formula	space group	case	theory	remark	theoretical energy band gap [eV]	experiment
hexagonal CaBaSe2	P6_3/mmc, hexagonal	-	HSE12+SOC	-	2.9	-
tetragonal Cu2BaAs2	P4/mmm, tetragonal	-	WC	-	0.0	-
tetragonal Cu3CaGe	P4mm, tetragonal	-	HSE06	-	0.0	-
orthorhombic potassium niobium oxide	-	-	LDA	-	2.0	-
rhombohedral ZnHg2MgS4	R3m, rhombohedral	-	HSE06	-	1.6	-
MgSnP2O8	C2/m	-	HSE06	-	4.9	-
scheelite yttrium niobate	-	(001) biaxial strain, ε = +0.8%	GLLB-SC	-	6.5	unstrained YNbO4 (C2/c): optical gap = 4.3 eV (luminescence excitation spectrum)
trigonal SnGe7Si4	P3m1, trigonal	-	mBEEF	doubtful: the cell isn't fully relaxed	0.1	-
hexagonal Al3CuSc3Si2	P-62m, hexagonal	-	PBEsol	-	0.0	-
WMoS4	P-6m2	-	N12-SX	-	1.4	WMoS4 (alloy, P63/mmc): band gap = 1.4 eV (photoluminescence at ambient conditions)
tetragonal Ca4SSe3	P4/mmm, tetragonal	-	DD-RSH-CAM	-	3.8	-
tetragonal Sr4S3Se	P4/mmm, tetragonal	external pressure of 0.5 GPa	HSE06	-	3.3	-
tetragonal LiZnPO4 (lithium zinc phosphate)	I-4, tetragonal	-	HSE06	-	6.2	-
BaSrCa2O2Te2	P3m1	-	LDA	-	1.8	-
scheelite-type hafnium germanate	-	-	LDA	-	4.2	-
Nb2Pd3	Immm	-	HSE06	-	0.0	-